With DFT-r2SCAN, we obtain for cesium lead trifluoride (R3c) a calculated band gap E$_g$ of 4.11 eV.
Calculations on Li$_4$FeF$_7$ (F$\bar{4}$3m) with r2SCAN+U yield a calculated minimum direct band gap of 4.17 eV.
With DFT-r2SCAN, we obtain for rock-salt cadmium(II) sulfide a formation energy per atom of -0.73 eV per atom. In the lab, CdS (ZnS type) shows a formation enthalpy of -0.84 eV/atom.
With DFT-r2SCAN, we obtain for TlMn$_2$F$_6$ (Fm$\bar{3}$m) a bulk modulus B$_0$ of 94 GPa.
Calculations on MnScTiO$_4$ (C2/m) with r2SCAN+U+rVV10 yield a net magnetization of 0.00 μ_B/atom.
Calculations on wurtzite GaAs (P63mc) (gap: HSE06, wavelength: 589, thickness: 500) with r2SCAN with independent particles and HSE06's gap, at long wavelengths yield a zero-frequency IPA refractive index n(0) of 3.20 and a long-wavelength birefringence in the independent-particle approximation of 0.040. Experiment gives GaAs (F-43m) a refractive index of 3.3 (below the gap).
With r2SCAN+rVV10, we obtain for Rb$_3$MoI$_3$Br$_3$ (P6$_3$) a net magnetization of 0.00 μ_B/atom.
With r2SCAN+rVV10, we obtain for TaO$_2$I (Cmcm) a V/N of 19.0 Å3/atom.
Calculations on LiTlHfSe$_3$ (Cmcm) with DFT-r2SCAN yield a net magnetization of 0.00 μ_B/atom.
With DFT-r2SCAN, we obtain for Na2SbO3 (C2/m) a V/N of 12.4 Å3/atom.
With r2SCAN+U, we obtain for trisodium hexafluorochromate (P2$_1$/c) a V/N of 12.1 Å3/atom. Experiment gives Na3CrF6 (P21/c) a volume of 12.39 Å³/atom (diffraction).
Calculations on Sc$_2$Ir$_5$GeB$_2$ (P4/mbm) with DFT-PBE yield a formation energy per atom of -0.77 eV per atom.
Calculations on Y$_4$Si$_2$BrCl$_3$ (P3m1) with HSEsol yield a net magnetization of 0.00 μ_B/atom.
With r2SCAN+rVV10, we obtain for FeSI (I2$_1$2$_1$2$_1$) a V/N of 29.5 Å3/atom.
With DFT-PBE, we obtain for caesium hafnium iodide (Fm$\bar{3}$m) a density of 4.62 g/cc, an E$_{compound}$ − E$_{competing}$ phases of -49 meV per atom and an atomization energy per atom of 3.02 eV per atom.
Calculations on Na2SbAsSe4 (Pc) with DFT-HSE06 yield a calculated band gap E$_g$ of 1.48 eV.